Calculated properties

Crystal & Space group & System & Method & Average volume per atom [Å³/atom] & measured \\
\hline
wurtzite HgS & - & -2.4% uniaxial strain parallel to [11$\bar{2}$0] & PET-MAD-S 1.6 (machine-learned potential) & 26.0 & unstrained HgS (F-43m): volume 25.05 Å³/atom (diffraction) \\
clinopyroxene MgGeO$_3$ & C2/c, monoclinic & - & rigid-ion Morse (force field) & 11.6 & volume 10.88 Å³/atom (293 K, diffraction) \\
rhombohedral ordered Cd$_{0.5}$Hg$_{0.5}$Se$_{0.25}$Te$_{0.75}$ & R3m, rhombohedral & (0001)-plane biaxial strain: +1.5% & DFT-PBE & 35.6 & - \\
monoclinic HfPdS$_4$ & P2/m, monoclinic & - & rev-vdW-DF2 & 20.2 & - \\
HfPtSe2Te2 & Pm & -4.5% biaxial strain in the (100) plane & PBE+D3(BJ) & 23.4 & - \\
hexagonal TaWTiN$_3$ & P$\bar{6}$, hexagonal & - & MACE-MPA-0 (machine-learned potential) & 10.7 & - \\
monoclinic ordered Mg$_{0.5}$Zn$_{0.5}$SiN$_2$ & P2$_1$, monoclinic & (001)-plane biaxial strain: -0.75% & PET-OMAD-S (machine-learned potential) & 10.4 & - \\
tetragonal ordered Cd$_{0.25}$Hg$_{0.75}$Te & P$\bar{4}$m2, tetragonal & - & Stillinger-Weber (force field) & 33.8 & - \\
monoclinic AgBiO$_2$ & C2/m, monoclinic & - & PET-OMat-S (machine-learned potential) & 19.0 & - \\
TaNbO5 & P2/m & - & DFT-PBEsol & 13.8 & - \\
Co3NiSi8 & R-3m & -1% biaxial strain in the (10-10) plane & PET-OMat-S (machine-learned potential) & 12.7 & - \\
CsRb3H2Br2 & I4/mmm & - & DFT (LDA) & 34.7 & - \\